1. VMoN2 (P-6m2): DFT (PBE) D(E) averaged from about 0.2 eV below to about 0.2 eV above EF 0.468 states/eV per atom, mean carrier speed at the Fermi energy 4.254 10⁵ m/s
2. PtNi₃GeSi₃ (Pm, #6): DFT (PBEsol) formation enthalpy -0.5 eV per atom
3. Al₃As₂Sb (I-4m2, #119): SevenNet-0 (machine-learned potential) lowest zone-center optical phonon frequency (negative if imaginary) 76.52 1/cm
4. HoCoSi (Pnma, #62): DFT (PBE) a-axis length 6.861 Å, unit cell dimension b 4.173 Å, c 6.887 Å [expt.: a = 6.8, b = 4.13, c = 7.11 Å (polycrystal, 295 K, powder XRD, on the paper's own axes)]
5. Ba₂CoNbO₆ (P4/mmm, #123): MACE-MPA-0 (machine-learned potential) B0 114 GPa
6. bcc Rb: PET-MAD-S 1.6 (machine-learned potential) average volume per atom 94 Å3/atom [expt.: volume 88.56 Å³/atom (90 K, diffraction)]
7. ordered GaSe₀.₇₅S₀.₂₅ (P3m1, #156): PBE+D3(BJ) arithmetic mean of the Voigt and Reuss shear moduli 19.67 GPa, polycrystalline Young's modulus (Hill) 48.98 GPa, elastic stiffness constant C11 96.78 GPa, elastic stiffness constant C12 24.80 GPa, elastic stiffness constant C13 9.93 GPa
8. ordered Ge₀.₃₁₂₅Si₀.₆₈₇₅ (Pm, #6), biaxially strained by +0.5% in the (001) plane: PBE0@PBE calculated Eg 1.7 eV
9. rutile (TiO₂), (001)-plane biaxial strain: +1%, cell clamped out of plane: GW (G₀W₀@PBEsol) calculated minimum vertical band gap 3.336 eV [expt.: unstrained TiO2 (rutile, P42/mnm): smallest direct gap 3.2 eV]
10. CdZnSeTe (Pmm2, #25), biaxially strained by -0.8% in the (100) plane: BLYP+D3 average volume per atom 29 Å3/atom
11. Na4TeO5 (P-1): SCAN calculated Eg 2.6 eV
12. Na₂SiO₃ (Cmc2₁, #36): DFT (PBEsol) (remark: doubtful) hole eff. mass (directional harmonic avg.) 3.190 m_0
13. In6ScBN8 (P-42m): GFN1-xTB (tight binding) average volume per atom 14 Å3/atom
14. AlBN₂ (P3m1, #156), (0001)-plane biaxial strain: +4.5%, cell clamped out of plane: PW91 calculated Eg 4.1 eV
15. ordered ZrSe₁.₅Te₀.₅ (P3m1, #156): r²SCAN+D3(BJ) average volume per atom 27 Å3/atom
16. ordered Ga₀.₇₅Al₀.₂₅As (P3m1, #156), +0.75% uniaxial strain parallel to [0001]: TPSS calculated Eg 0.7 eV [expt.: Ga0.75Al0.25As (alloy, F-43m): band gap 1.81 eV (film, 300 K, direct, reflectivity)]
17. cubic SrF₂ (Fm-3m, #225): HSE06@PBE calculated Eg 9.2 eV
18. Ru5NiGe3Si3 (Imm2), +2.4% uniaxial strain along [010], other dimensions held: DFT (PBEsol) D(E) averaged from about 0.4 eV below to about 0.4 eV above EF 0.432 states/eV per atom, strain-induced change in total energy 7.160 meV per atom, uniaxial stress σ (positive in tension) 7.318 GPa
19. Hf₃Zr₂S₃Se₇ (P3m1, #156), biaxially strained by +0.75% in the (0001) plane: r²SCAN+D3(BJ) out-of-plane strain ε⊥ for the (0001) orientation -0.352 %
20. HfZr2SiO8 (I-4): GLLB-SC (remark: doubtful) electron band mass 3.48 m_0
21. wurtzite GaN (P6₃mc, #186), +1.2% uniaxial strain parallel to [1-100]: DFT (PBEsol) a-axis length 3.207 Å, c 5.173 Å, crystal density 6.083 g/cm3, mean nearest-neighbour (NN) spacing 1.948 Å, shortest Ga nearest-neighbour distance 1.948 Å, d_max from Ga to its first coordination shell 1.954 Å [expt.: unstrained GaN (wurtzite, P63mc): a = 3.189, c = 5.185 Å (298 K), density 6.095 g/cm³ (300 K)]
22. Zr₃Ta₂Nb₂N₇ (R3m, #160): PET-OMAD-S (machine-learned potential) elastic stiffness constant C44 191.3 GPa, polycrystalline Poisson's ratio ν (Hill average) 0.292, vL (polycrystal) 6.658 km s⁻¹, polycrystalline transverse sound velocity 3.606 km s⁻¹, elastic-constant Debye temperature TD 538.5 K
23. SrHfNi₂Sb₂ (R3m, #160): BLYP average volume per atom 23 Å3/atom
24. Ga2AlAs2Sb (I-4m2): PET-MAD-S 1.6 (machine-learned potential) lowest zone-center optical phonon frequency (negative if imaginary) 69.45 1/cm